DFT results

Q: What does HSE give for weberite-type La3O7Ta [No. 63]?
A: The calculated direct gap Eg^dir is 5.39 eV.
Measurements on it find a band gap of 4.6 eV (orthorhombic weberite).

Q: What does r²SCAN give for a (114) slab of Au6PdTl [No. 139]?
A: The WF is 4.85 eV.

Q: What does r²SCAN give for the (001) surface of ZnGa7Al7PbAs16 [C2]?
A: The surface formation energy is 0.79 J/m2.

Task: estimate the r²SCAN, against HSE06's band edges result for Sr-site K (K_Sr) in GaLiMgSe4Sr [No. 82].
Answer: EA − EV 0.46 eV, min(ET − EV, EC − ET) for the deepest defect level 0.46 eV, defect-related photoluminescence (PL) peak energy 2.30 eV and classical energy barrier to non-radiative capture at the defect 2.04 eV

Q: What does r²SCAN give for Mo3N6Zr [No. 31]?
A: The formation energy is -0.87 eV/atom.

Task: estimate the r²SCAN result for La12NaO24Sn2V [No. 146] (remark: the magnetic order is undecided).
Answer: magnetic moment 0.05 μB/atom

Task: estimate the r²SCAN+U result for Ni9Sc2O12 [C2/m].
Answer: mass density 5.97 g/cm^3

Task: estimate the r²SCAN result for Cd2Cr3IrSe8 [No. 212].
Answer: shear modulus of elasticity 29 GPa and elastic modulus 77 GPa

Q: What does HSE give for strontium oxide (SrO) [No. 194]?
A: The calculated direct gap Eg^dir is 4.95 eV and the calculated band-gap energy (incl. SOC) is 4.93 eV.
Experimentally, SrO (Fm-3m) has a smallest direct gap of 5.79 eV (at X, at an unstated temperature, by optical measurements, on a single crystal). Experimentally, SrO (phase not stated) has a band gap of 5.7 eV (indirect, approximate).

Task: estimate the G0W0 from r²SCAN result for HfSiO4 [I41/amd] (gap: G0W0).
Answer: calculated lowest direct QP bandgap (G0W0, before subtracting the exciton binding energy) 8.60 eV

Q: What does r²SCAN+rVV10 give for AsB4P3 [No. 186]?
A: The magnetic moment is 0.00 μB/atom.

Q: What does r²SCAN give for AlAu5Ca [No. 119]?
A: The volume per atom is 18.9 Å³ per atom.

Q: What does GGA-PBEsol give for Ag4Al3Cd [No. 156]?
A: The K0 is 101 GPa.

Task: estimate the r²SCAN result for KPt2Zn4 [P4/mmm].
Answer: magnetic moment 0.00 μB/atom

Q: What does r²SCAN give for indium(III) selenide (In2Se3) [No. 36]?
A: The volume per atom is 28.4 Å³ per atom.
As measured, In2Se3 (R-3m) has a volume of 27.85 Å³/atom (diffraction).

Task: estimate the r²SCAN result for AuHf18O48Sn5 [No. 3] (remark: the magnetic order is undecided).
Answer: largest atomic magnetic moment 0.38 Bohr magnetons and saturation magnetization 0.01 T

Task: estimate the r²SCANh result for Ca7O48PoTa16 [No. 121].
Answer: calculated band-gap energy (incl. SOC) 1.90 eV, mass density 7.38 g/cm^3 and ΔE vs. competing phases 97 meV per atom

Task: estimate the r²SCAN+rVV10 result for AgCd2S4Tl [No. 17].
Answer: K0 60 GPa

Task: estimate the HSE result for MgNi7O16Sn4 [No. 166] (remark: the magnetic order is undecided).
Answer: magnetic moment 0.00 μB/atom

Task: estimate the r²SCAN result for O11Ti6 [No. 12].
Answer: formation energy -3.27 eV/atom
In experiments on O11Ti6 (P-1), the formation enthalpy is -5248.1 kJ/mol (298 K).

Task: estimate the the study of a defect (r²SCAN+rVV10, against HSE06's band edges, with one trapped carrier's self-interaction removed) result for Be on Al's site in AgAlSeS [Pna21].
Answer: formation energy of the defect with the Fermi level at mid-gap, under growth conditions that favour it 0.41 eV

Task: estimate the HSE result for MgV2O3 [Immm].
Answer: calculated band gap Eg 2.84 eV

Task: estimate the r²SCAN result for a (100) slab of Ba31CaN32SiTi7 [No. 1] (remark: may be polar).
Answer: surface formation energy 0.63 J/m2

Task: estimate the r²SCAN result for O5TiW [No. 85].
Answer: mass density 5.50 g/cm^3, ΔE vs. competing phases 82 meV per atom and E_coh per atom 6.50 eV/atom

Q: What does HSE give for LiMoO6V [No. 2]?
A: The calculated band gap Eg is 4.33 eV.

Q: What does HSE give for bismuth dioxide (BiO2) [No. 15]?
A: The calculated band gap Eg is 2.25 eV.
Experimentally, it has an optical gap of 2.0 eV (at an unstated temperature).

Task: estimate the r²SCAN+rVV10 result for Rb4PbSnGe2 [I-4].
Answer: K0 15 GPa

Task: estimate the r²SCAN result for MnAl2 [I4/mmm].
Answer: average vacancy-set energy 0.91 eV

Q: What does G0W0 with the Bethe-Salpeter equation (from r²SCAN) give for FrRbS [No. 189]?
A: The calculated optical energy gap from BSE on top of G0W0 is 2.98 eV, the lowest G₀W₀-BSE excitation energy at Q = 0 is 2.98 eV and the calculated excitonic binding energy entering the optical bandgap is 0.27 eV.

Task: estimate the r²SCAN result for the (01-18) surface of TiTa2N2 [R-3m].
Answer: surface formation energy 2.29 J/m2

Q: What does r²SCAN give for Pt2SnTl3 [No. 224]?
A: The K0 is 79 GPa.

Task: estimate the r²SCAN result for AuRhSn2 [No. 51].
Answer: volume per atom 20.8 Å³ per atom